Compound & Space group & System & Functional & Volume per atom [Å³/atom] & observed \\
\hline
Y4O4S3 & No. 38 & - & DFT (r2SCAN) & 16.9 & - \\
scheelite-type strontium molybdate(VI) & No. 88 & - & r²SCAN+rVV10 & 14.4 & volume = 14.64 Å³/atom (298 K, diffraction) \\
La3AlGe & No. 26 & - & DFT (r2SCAN) & 30.1 & - \\
Mo3Zn2C & P4132 & - & DFT (r2SCAN) & 13.2 & - \\
Tl2HgTe2 & Pbam & - & r²SCAN+rVV10 & 34.2 & - \\
double perovskite Ba2YBiO6 & No. 225 & - & DFT (r2SCAN) & 15.9 & volume = 15.73 Å³/atom (diffraction) \\
Hf8Ti24N32Se & No. 160 & ISPIN = 1 & DFT (r2SCAN) & 10.3 & - \\
BiCdO3 & No. 146 & - & DFT (r2SCAN) & 14.4 & - \\
GaTaO3 & R-3 & - & r²SCAN+rVV10 & 15.8 & - \\
BiAuO2 & No. 11 & - & hybrid DFT (HSE06) & 17.9 & - \\
Pd3Ga & I4/mmm & - & DFT (r2SCAN) & 14.7 & - \\
Hf4PdC3 & No. 194 & - & DFT (r2SCAN) & 14.1 & - \\
Ti3AlO & No. 221 & - & DFT (r2SCAN) & 13.8 & - \\
TaMn & No. 221 & - & DFT-PBEsol & 13.8 & - \\
Zr31TiN32 & No. 221 & - & DFT-PBEsol & 11.7 & - \\
Ba3La2Ti2Nb2O15 & No. 150 & ISPIN = 1 & DFT (r2SCAN) & 13.5 & - \\
V5Si4 & Pnma & - & DFT (r2SCAN) & 13.2 & - \\
XeTe2O2F10 & No. 14 & - & r²SCAN+rVV10 & 15.6 & - \\
MnCo2Ga3 & No. 123 & ISPIN = 1 & DFT (r2SCAN) & 11.7 & - \\
Ti2AlB2 & P-6m2 & - & DFT (r2SCAN) & 12.0 & - \\
MoCrBe4 & No. 164 & - & DFT (r2SCAN) & 10.0 & - \\
ScCuSn & P63mc & - & DFT (r2SCAN) & 19.1 & - \\
clinohedrite (CaZnSiO4·H2O) & - & - & DFT (r2SCAN) & 10.7 & volume = 10.78 Å³/atom (diffraction) \\
Cu2ZnSnTe3Se & No. 1 & - & hybrid DFT (HSE06) & 27.6 & - \\
LaIrCu & No. 62 & - & DFT (r2SCAN) & 19.8 & - \\
CaCu9Ga4 & I4/mcm & - & DFT (r2SCAN) & 14.1 & - \\
BaLa4O6 & Cmcm & - & DFT (r2SCAN) & 17.9 & - \\
FeC3O3S & No. 2 & - & r²SCAN+rVV10 & 15.9 & volume = 17.12 Å³/atom (180 K, diffraction) \\
Mg8IrPd40Sb7 & I4/mmm & - & DFT (r2SCAN) & 16.8 & - \\
Sr17MgCu18P18 & P-3m1 & - & hybrid DFT (HSE06) & 20.6 & - \\
ScPd6Bi & Fm-3m & - & DFT (r2SCAN) & 16.4 & - \\
CuGeAsTe & No. 160 & - & hybrid DFT (HSE06) & 24.6 & - \\